PbGeTeO6 (P312): theory against experiment

Static dielectric constant. Calculations give 16.97 with PBEsol and 16.92 with r2SCAN. Measurements give 21 (trigonal layered, ordered Ge/Te octahedra, ceramic, along c, 300 K, dielectric measurement).

Lattice constant c. Calculations give 5.481 Å with r2SCAN and 5.511 Å with HSE06. Measurements give 5.449 Å (powder X-ray diffraction), 5.448 Å (trigonal layered, ordered Ge/Te octahedra, powder X-ray diffraction) and 5.449 Å (powder, X-ray diffraction).

Lattice constant a. Calculations give 5.09 Å with HSE06 and 5.102 Å with r2SCAN. Experiment gives 5.089 Å (powder, X-ray diffraction) and 5.088 Å (trigonal layered, ordered Ge/Te octahedra, powder X-ray diffraction).